DFT results

| formula | symmetry | case | theory | remark | result | lab value |
|---|---|---|---|---|---|---|
| triclinic Ba8Al10O5(BO3)12 | P-1 | - | r2SCAN | - | rigidity modulus 37 GPa; elastic modulus (E) 95 GPa | - |
| WSeS | Pnnm | - | HSE06 | - | calculated energy band gap 1.72 eV | WSeS (P3m1): optical gap = 1.84 eV (film, 1 layer, photoluminescence band centre) |
| trigonal Zn11I2O18 | P-3 | - | r2SCAN | - | formation enthalpy -1.14 eV per atom | - |
| hexagonal Li2O2 | P63/mmc | - | r2SCAN | - | STH binding energy 0.83 eV; self-trapped hole level depth 2.21 eV | - |
| YRh3 | P63/mmc | - | r2SCAN | - | ρ 9.65 g/cm^3; formation energy with respect to competing phases -18 meV per atom; atomization energy per atom 5.71 eV per atom; density of states at the Fermi level 0.81 per eV per atom | - |
| Au2Ti4N3 | P-3m1 | (01-15) surface | PBEsol | - | surface formation energy 1.49 J/m^2 | - |
| cubic KWO3(110) surface | Pn-3 | - | r²SCAN+rVV10 | may be polar | surface formation energy 1.07 J/m^2 | - |
| monoclinic Lu5GaTe4(31-2) surface | C2/m | - | r2SCAN | - | r2SCAN molecular adsorption energy of NH3 -1.16 eV | - |
| monoclinic ordered LiHg0.5Zn0.5GaS3 | C2 | - | HSE06 | - | net magnetic moment μ 0.00 Bohr magnetons per atom | - |
| monoclinic La10C2O3N5(001) surface | C2/m | - | r²SCAN+rVV10 | - | surface formation energy 1.05 J/m^2 | - |
| hexagonal hafnium(IV) sulfide | P6_3mc | - | evGW0 from r²SCAN | - | smallest direct gap from eigenvalue self-consistent GW0 3.36 eV | - |
| orthorhombic LaScO3 | Pnma | - | HSE06 | - | calculated energy band gap 5.87 eV | band gap = 6.0 eV (onset of optical conductivity) |
| Ag2HgSnTe4 | P-42m | - | r²SCAN+rVV10 | - | volume 33.3 Å^3/atom | - |
| LuNi | Cmcm | - | r²SCAN, from the Fermi surface | - | mean intraband plasma frequency 4.70 eV | - |
| rhombohedral Ti6TlB11 | R-3m | - | r2SCAN | - | volume 9.6 Å^3/atom | - |
| Na3CuTa3NbO12 | R3 | (10-11) surface | r2SCAN | - | surface formation energy 0.99 J/m^2 | - |
| hexagonal LiThCu4(10-10) surface | P6_3mc | - | r2SCAN | - | work function 3.10 eV | - |
| triclinic Ga18Al17Ge2As35 | P1 | - | r2SCAN | - | ρ 4.52 g/cm^3; formation energy with respect to competing phases 18 meV per atom; atomization energy per atom 3.57 eV per atom | - |
| triclinic AgV2F7(011) surface | P-1 | - | r2SCAN | may be polar | surface formation energy 0.54 J/m^2 | - |
| Ti16Cu11P16Te8 | P-3m1 | - | r2SCAN | - | net magnetic moment μ 0.00 Bohr magnetons per atom | - |
| Ni3Ge2 | Pmma | - | PBEsol | - | net magnetic moment μ 0.00 Bohr magnetons per atom | - |
| orthorhombic Ti2FeCo3GaGe | Cmme | - | r2SCAN | - | max. atomic moment 1.45 μ_B; spontaneous magnetization 0.00 T; absolute value of the spin polarization at E_F 0.00 % | - |
| orthorhombic Sc6Ge7Br | Cmcm | - | r²SCAN+rVV10 | - | net magnetic moment μ 0.00 Bohr magnetons per atom | - |
| CsAlTe2 | I4/mcm | - | HSE06 | - | calculated smallest valence-to-conduction band separation at the same k-point 2.96 eV | - |